Computed values

In experiments on TlInS2 (P63/mmc), the volume is 23.63 Å³/atom (diffraction). PBEsol gives TlInS2 in R3m a volume of 23.4 Å³/atom. As measured, Ba2GeSe4 (P21/m) has a volume of 30.72 Å³/atom (diffraction). SevenNet-0 (machine-learned potential) gives Ba2GeSe4 in Ama2 a volume of 33.8 Å³/atom.